First-principles data

Task: estimate the hybrid DFT (HSE06) result for W4La2SiGe3C2 (No. 107) (+1.6% [110] uniaxial strain).
Answer: volume 17 Å³ per atom

Task: estimate the DFT (r2SCAN) result for AlSrCsI6 (No. 149).
Answer: volume 51 Å³ per atom

Q: What does DFT (PBEsol) give for HfSn2GeN4 (No. 8)?
A: The volume is 15 Å³ per atom.

Task: estimate the hybrid DFT (HSE06) result for CmPt2 (No. 227).
Answer: volume 19 Å³ per atom

Task: estimate the r2SCAN+D3(BJ) result for TiS2Br2 (No. 12).
Answer: volume 24 Å³ per atom

Q: What does PET-MAD-S 1.6 (machine-learned potential) give for titanium (No. 191)?
A: The volume is 17 Å³ per atom.
Measurements on Ti (P63/mmc) find a volume of 17.66 Å³/atom (diffraction).

Q: What does DFT (PBEsol) give for In4SbP3 (No. 8)?
A: The volume is 28 Å³ per atom.

Task: estimate the PET-OMat-S (machine-learned potential) result for LaAu2Cu2 (I4/mmm).
Answer: volume 20 Å³ per atom

Q: What does hybrid DFT (HSE06) give for In2BaTe2Se2 (No. 5)?
A: The volume is 35 Å³ per atom.

Task: estimate the DFT (LDA) result for GaAlSSe2 (Cc) (-4.5% biaxial strain in the (001) plane).
Answer: volume 21 Å³ per atom

Q: What does SevenNet-l3i5 (machine-learned potential) give for SrGaTaO5 (C2/c)?
A: The volume is 14 Å³ per atom.

Q: What does SCAN+rVV10 give for Al2SeS (R3m) (remark: doubtful: it relaxed to a cell whose proportions differ from the given one's by over 8%)?
A: The volume is 22 Å³ per atom.